Computed values

cubic Zn₄MgGe (F-43m) by r2SCAN => calculated energy gap 0.00 eV
cubic GaZnCuPd (F-43m) by r2SCAN => calculated energy gap 0.00 eV
orthorhombic CoY₂RaO₅ (Immm) by HSE06 => calculated energy gap 3.53 eV
rhombohedral Eu₆AsO₁₂ (R-3) by r2SCAN => calculated energy gap 0.00 eV
rhombohedral AlAg₄Mg₂Sr (R-3m) by r2SCAN => calculated energy gap 0.00 eV
orthorhombic MnCa₃N₃ (Cmcm) by HSE06 => calculated energy gap 1.54 eV
tetragonal Al₃Mn₂ (I4/mmm) by r2SCAN => calculated energy gap 0.00 eV; vs expt.: Al3Mn2 (phase not stated): band gap 0 eV (metallic, no gap)
rhombohedral GdLaN₂ (R-3m) by HSE06 => calculated energy gap 0.91 eV
triclinic Zr₂Ag₃F₁₄ (P-1) by HSE06 => calculated energy gap 2.90 eV
LiAsF6·H2O (Imma) by GW (G₀W₀@r2SCAN) => calculated energy gap 10.48 eV
cubic V₂NbO₇ (Pa-3) by HSE06 => calculated energy gap 0.18 eV
triclinic CrCaO₃ (P-1) by r2SCAN+U => calculated energy gap 0.67 eV
rhombohedral GeVTe₃ (R-3) by HSE06 => calculated energy gap 0.90 eV
monoclinic C₂H₁₃B₁₁KNO (C2/m) by HSE06 => calculated energy gap 6.08 eV
orthorhombic Pu₂PdKS₄ (Cmcm) by HSE06 => calculated energy gap 0.00 eV
CsBe2UF8 (R32) by HSE06 => calculated energy gap 3.28 eV
tetragonal ZnLa₂BaO₅ (I4/mcm) by r2SCAN => calculated energy gap 3.59 eV; vs expt.: optical gap 4.7 eV (roughly, from a Tauc plot for an indirect gap, at an unstated temperature, by diffuse reflectance, on a powder)
tetragonal Be₂Ho₂GeO₇ (P-42₁m) by HSE06 (remark: 4f levels left out) => calculated energy gap 6.33 eV
tetragonal PdRhCo (I4mm) by HSE06 => calculated energy gap 0.00 eV
orthorhombic WMg₃N₃ (Cmcm) by HSE06 => calculated energy gap 0.00 eV
SrRuO3 (P63mc) by r2SCAN => calculated energy gap 0.18 eV; vs expt.: SrRuO3 (phase not stated): band gap 0 eV (metallic, no gap)
BaAgZn (P-6m2) by r2SCAN => calculated energy gap 0.00 eV
tetragonal RhCoSi (P4/nmm) by r2SCAN => calculated energy gap 0.00 eV
monoclinic C₁₂H₁₂Br₄O₂ (C2/c) by HSE06 => calculated energy gap 4.37 eV